Computed values

Compound  Symmetry  measured  Theory  Mean atomic volume [Å³/atom]
C₅H₉N₅S  #14  volume = 9.12 Å³/atom (120 K, diffraction)  r²SCAN+rVV10  9